Computed values

Task: estimate the DFT-r2SCAN result for fcc Ag.
Answer: direction-averaged coefficient of linear thermal expansion (CLTE) at 300 K 20.0 ppm/°C, mean linear CTE at 300 K (full QHA) 24.0 ppm/°C, Gruneisen constant at 300 K 2.59, thermal pressure slope α<sub>V</sub>·K<sub>T</sub> at 300 K 6.1 MPa/K, volumetric expansion from zero-point vibrations relative to the static lattice 0.48 % of volume and V(300 K) 17.63 Å3/atom
When Ag (Fm-3m) is measured, the linear thermal expansion coefficient is 20 10⁻⁶/K (273 to 373 K), the Grüneisen parameter is 2.4 (fcc, 298 K, from expansion, compressibility and heat capacity) and the volume is 16.87 Å³/atom (diffraction).

Q: What does DFT-r2SCAN give for Co<sub>3</sub>Fe<sub>3</sub>Si<sub>2</sub> (R3m)?
A: The direction-averaged coefficient of linear thermal expansion (CLTE) at 300 K is 8.4 ppm/°C, the mean coefficient of linear thermal expansion from 300 to 1000 K is 9.5 ppm/°C, the mean linear CTE at 300 K (full QHA) is 8.8 ppm/°C, the electronic part of the thermal expansion is 0.1 ppm/°C, the Gruneisen constant at 300 K is 1.76 and the thermal pressure slope α<sub>V</sub>·K<sub>T</sub> at 300 K is 5.9 MPa/K.

Task: estimate the DFT-r2SCAN result for alpha-TeO<sub>2</sub> (P4<sub>1</sub>2<sub>1</sub>2).
Answer: direction-averaged coefficient of linear thermal expansion (CLTE) at 300 K 15.4 ppm/°C, mean linear CTE at 300 K (full QHA) 17.0 ppm/°C, Gruneisen constant at 300 K 0.81, thermal pressure slope α<sub>V</sub>·K<sub>T</sub> at 300 K 1.8 MPa/K, volumetric expansion from zero-point vibrations relative to the static lattice 0.64 % of volume and V(300 K) 15.31 Å3/atom
As measured, TeO2 (P41212) has a linear thermal expansion coefficient of 15 10⁻⁶/K (tetragonal, single crystal, along a), a Grüneisen parameter of 0.873 (tetragonal, 293 K, thermodynamic, from measured expansion, bulk modulus and heat capacity) and a volume of 14.70 Å³/atom (diffraction).

Q: What does r²SCAN+rVV10 give for ordered Hg<sub>0.5</sub>Cd<sub>0.5</sub>Te (P-4m2)?
A: The direction-averaged coefficient of linear thermal expansion (CLTE) at 300 K is 3.9 ppm/°C, the mean coefficient of linear thermal expansion from 300 to 1000 K is 4.2 ppm/°C, the mean linear CTE at 300 K (full QHA) is 4.1 ppm/°C, the Gruneisen constant at 300 K is 0.43, the thermal pressure slope α<sub>V</sub>·K<sub>T</sub> at 300 K is 0.50 MPa/K and the volumetric expansion from zero-point vibrations relative to the static lattice is 0.26 % of volume.